Calculated properties

GGA-PBE gives the (100) face of AgCu₂Sn intermetallic (space group Pmn2₁) (thickness t = 4.4 Å) (remark: doubtful: it includes the strain energy of another functional's geometry) a surface energy of 0.81 J/m2.

Experimentally, bulk LiNbO3 (R3c) has a smallest direct gap of 3.8 eV (single crystal, optical absorption). GGA-PBE predicts that the (112̄0) face of ferroelectric lithium metaniobate (thickness t = 10.1 Å) has a calculated smallest direct gap of 3.167 eV.

LDA predicts that the (112̄0) face of CIn₂S (space group R3m) (thickness t = 3.8 Å) (remark: doubtful: it includes the strain energy of another functional's geometry) has a surface energy of 0.84 J/m2.

Experimentally, MnP (Pnma) has an ordered moment of 1.3 μB (for Mn). r²SCAN predicts that manganese monophosphide (space group Pnma) has a density of states within about 0.4 eV of the Fermi level of 0.447 states/eV per atom, a spin polarisation near the Fermi level of -45.67 % and a largest spin moment on one atom of 1.614 μB.

When AgCl (Fm-3m) is measured, the electron affinity is 3 eV. HSE06@PBE predicts that the (001) face of B1 silver monochloride (thickness t = 16.8 Å) has an electron affinity of 4.23 eV.

PW91 predicts that the indium gallium arsenide InGa₂As₃ (space group P3m1) has a calculated gap between filled and empty levels of 0.000 eV.

r²SCAN+rVV10 predicts that an atomically thin sheet of lead tin oxide PbSnO₂ (space group Pmm2) (1 ML) (remark: doubtful) has an electron affinity of 2.40 eV.

r²SCAN+SOC gives Nb replacing W (Nb_W) (site 2 of 2) in tungsten mononitride (space group P6₃/mmc) (1/16 substitution) (remark: doubtful: it includes the strain energy of another functional's geometry) a substitution energy of -2.30 eV.

LDA gives a neutral missing Al atom (v_Al) in AlAs₂B₃P₂ (space group R3m) (32-site supercell, all Δμ = 0 relative to the elemental phases) a defect formation energy of 1.47 eV.

PET-OMAD-S (machine-learned potential) gives an atomically thin sheet of rhenium molybdenum tungsten sulfide ReMoW₂S₈ (remark: doubtful: the cell and its end members may not have kept one structure) an energy of mixing from MoWS4 and ReWS4 as such sheets of -16.08 meV/atom.

GGA-PBEsol predicts that the (112̄0) face of L11 CuNi (thickness t = 3.7 Å) has a mean distance to the nearest neighbour of 2.368 Å, a distance between the film's outermost nuclei of 2.426 Å and a shortest distance between two atoms of 2.252 Å.

PBE+D3(BJ) predicts that an atomically thin sheet of tantalum disulphide (space group R3̄m) (3-layer) (remark: doubtful: the differences between the cells may be largely numerical noise or rounding) has a density of states within about 0.2 eV of the Fermi level of 0.482 states/eV per atom.